Calculated properties

O3 Sr1 Ti1 (space group C2/m); r2SCANh; formation energy: -3.35 eV per atom [expt.: O3 Sr1 Ti1 (Pm-3m): formation enthalpy = -1671 kJ/mol (298 K, Kubaschewski's thermochemical tables)]
Ir13 Ni3 (space group Amm2); DFT (r2SCAN); formation energy: 0.07 eV per atom
Be1 P1 Ti1 (space group P6_3/mmc); DFT (r2SCAN); formation energy: -0.71 eV per atom
Al7 Cr8 O48 Sb8 Tl1 (space group Cmm2); r2SCAN+U; formation energy: -2.17 eV per atom
La2 Pb1 Sb2 Se1 Te2 (space group P4/nmm); DFT (PBEsol); formation energy: -1.11 eV per atom
Cu1 La1 Na1 O6 W1 (space group P2_1/m); hybrid DFT (HSE06); formation energy: -2.24 eV per atom
Zn2Al3Sb3Te2 (space group C2); DFT (r2SCAN); formation energy: -0.36 eV per atom
La3InO6 (space group R-3); HSEsol; formation energy: -3.11 eV per atom